{"compound": "Zr₂AgAl", "space_group": "I4/mmm", "method": "DFT (r2SCAN)", "formation energy [eV per atom]": -0.25}
{"compound": "KAuC2", "space_group": "P42/mmc", "system": "+2.4% biaxial strain in the (001) plane, other dimensions held", "method": "HISS", "computed minimum direct energy gap [eV]": 3.464}
{"compound": "MgYNS", "space_group": "P4/mmm", "method": "r²SCANh", "computed band gap E_g [eV]": 1.80}
{"compound": "IrPt₂Ni", "space_group": "Pmmm", "method": "DFT (r2SCAN)", "remark": "doubtful", "Voigt–Reuss–Hill shear modulus [GPa]": 86.74, "Hill Young's modulus E_H [GPa]": 234.6, "ν_H": 0.352, "speed of sound (longitudinal, polycrystalline) [km s⁻¹]": 4.478, "polycrystalline transverse sound velocity [km s⁻¹]": 2.140, "elastic Debye temperature θ_D [K]": 296.9}
{"compound": "ScNbMn2", "space_group": "P4/mmm", "method": "rev-vdW-DF2", "density of states N(E) averaged over approximately E_F ± 0.2 eV [states/eV per atom]": 1.120, "mean Fermi velocity ⟨v_F⟩ [10⁵ m/s]": 2.936, "spin polarisation of the electronic states near the Fermi level [%]": -63.38, "highest spin moment of any atom [Bohr magnetons]": 0.863}
{"compound": "orthorhombic silicon disulfide", "system": "under uniaxial strain of +1.5% in the [100] direction", "method": "HSE06+D3", "remark": "without LO-TO splitting", "highest optical phonon frequency at Γ [cm⁻¹]": 637, "lab value": "unstrained SiS2 (bulk chain structure of edge-sharing tetrahedra, Ibam): highest zone-centre phonon = 630 cm⁻¹ (Raman)"}
{"compound": "Be2Zn2STe3", "space_group": "Pm", "method": "DFT (PBEsol)", "bulk modulus B [GPa]": 60}
{"compound": "half-Heusler ErPdBi", "method": "hybrid DFT (HSE06)", "remark": "without LO-TO splitting", "highest optical phonon frequency at Γ [cm⁻¹]": 140}
{"compound": "NaScGeBr₃Cl₃", "space_group": "P1", "method": "PET-MAD-S 1.6 (machine-learned potential)", "average volume per atom [Å³ per atom]": 28.0}
{"compound": "BaMgB₂O₅", "space_group": "C2", "method": "hybrid DFT (HSE06)", "formation energy [eV per atom]": -2.80}
{"compound": "LiVF₆", "space_group": "Fm-3m", "method": "hybrid DFT (HSE06)", "computed band gap E_g [eV]": 4.88}
{"compound": "YCuTe₂O₈", "space_group": "P-1", "system": "keeping the YCuW₂O₈ lattice", "method": "MACE-MPA-0 (machine-learned potential)", "lowest zone-center optical phonon frequency (negative if imaginary) [cm⁻¹]": -85.26}
{"compound": "LiNbO3-type ZnTiO3", "space_group": "R3c", "system": "-3% biaxial strain in the (0001) plane", "method": "DFT (LDA)", "average volume per atom [Å³ per atom]": 9.6}
{"compound": "TiRuAuSn", "space_group": "I-4m2", "method": "PET-OMAD-S (machine-learned potential)", "formation energy [eV per atom]": -0.31}
{"compound": "Al4NP3", "space_group": "Cm", "method": "DFT (PBEsol)", "speed of sound (longitudinal, polycrystalline) [km s⁻¹]": 8.156, "polycrystalline transverse sound velocity [km s⁻¹]": 4.517, "elastic Debye temperature θ_D [K]": 577.6}
{"compound": "Hf₂AgIn", "space_group": "P4/mmm", "method": "HISS", "remark": "without LO-TO splitting", "highest optical phonon frequency at Γ [cm⁻¹]": 160}
{"compound": "SrCaF₄", "space_group": "I4₁/amd", "method": "hybrid DFT (HSE06)", "formation energy [eV per atom]": -4.07}
{"compound": "anti-ThCr2Si2-type La₂BiO₂", "system": "+1.6% (001) biaxial strain", "method": "hybrid DFT (HSE06)", "lowest zone-center optical phonon frequency (negative if imaginary) [cm⁻¹]": 53.49}
{"compound": "Cu₂ZnSiS₂Te₂", "space_group": "C2", "system": "+0.75% (001) biaxial strain", "method": "vdW-DF-cx", "E(ε) − E(0) [meV atom⁻¹]": 0.801, "half-trace of the in-plane stress tensor (compression negative) [GPa]": 0.717}
{"compound": "TaAlCu4", "space_group": "F-43m", "method": "HISS", "density of states N(E) averaged over approximately E_F ± 0.2 eV [states/eV per atom]": 0.695}
{"compound": "Ti₄FeZn", "space_group": "P4/mmm", "method": "hybrid DFT (HSE06)", "computed band gap E_g [eV]": 0.00}
{"compound": "MgZn₃S₄", "space_group": "P-43m", "method": "DFT (r2SCAN)", "a-axis length [angstrom]": 5.458, "ρ [g/cm3]": 3.561, "⟨d_NN⟩ [angstrom]": 2.354}
{"compound": "PbZnS2", "space_group": "R-3m", "method": "DFT (LDA)", "average volume per atom [Å³ per atom]": 19.7}
{"compound": "MgAl2HfO6", "space_group": "R3", "method": "AM05", "orientationally averaged electronic relative permittivity ε_r,∞": 3.743, "n_avg (long-wavelength limit, mean over directions)": 1.935, "optical anisotropy Δn (n_e − n_o)": -0.047}
{"compound": "CdZn₄Te₅", "space_group": "P3m1", "system": "-2% (0001) biaxial strain", "method": "DFT (PBEsol)", "computed minimum direct energy gap [eV]": 0.817}
{"compound": "In₃Ga₃Se₂STe₃", "space_group": "P1", "method": "HSE06+D3", "computed band gap E_g [eV]": 1.16}
{"compound": "Mn₂CoAl", "space_group": "F-43m", "method": "hybrid DFT (HSE06)", "remark": "doubtful: the run may have ended in a false, metastable or unconverged electronic or spin state", "magnetization M [μB/atom]": 2.02, "lab value": "saturation moment per atom = 0.5 μB (inverse Heusler)"}
{"compound": "LuSbO₄", "space_group": "P2/c", "method": "AM05", "formation energy [eV per atom]": -2.27}
{"compound": "Ge₃Sn₄", "space_group": "R3m", "method": "TASK", "density of states N(E) averaged over approximately E_F ± 0.4 eV [states/eV per atom]": 0.051}
{"compound": "Hg3In3AsP2Se3", "space_group": "Cm", "method": "DFT (r2SCAN)", "ρ [g/cm3]": 6.545, "⟨d_NN⟩ [angstrom]": 2.553, "a-axis length [angstrom]": 7.395, "b-axis length [angstrom]": 12.81, "lattice parameter c [angstrom]": 7.488, "conventional unit cell angle β [°]": 109.2}
{"compound": "In₂Ga₂N₃Sb", "space_group": "Amm2", "method": "r²SCAN+SOC", "formation energy [eV per atom]": 0.08}
{"compound": "TlScF6", "space_group": "R-3", "system": "at 20 GPa", "method": "HISS", "lowest zone-center optical phonon frequency (negative if imaginary) [cm⁻¹]": -39.64}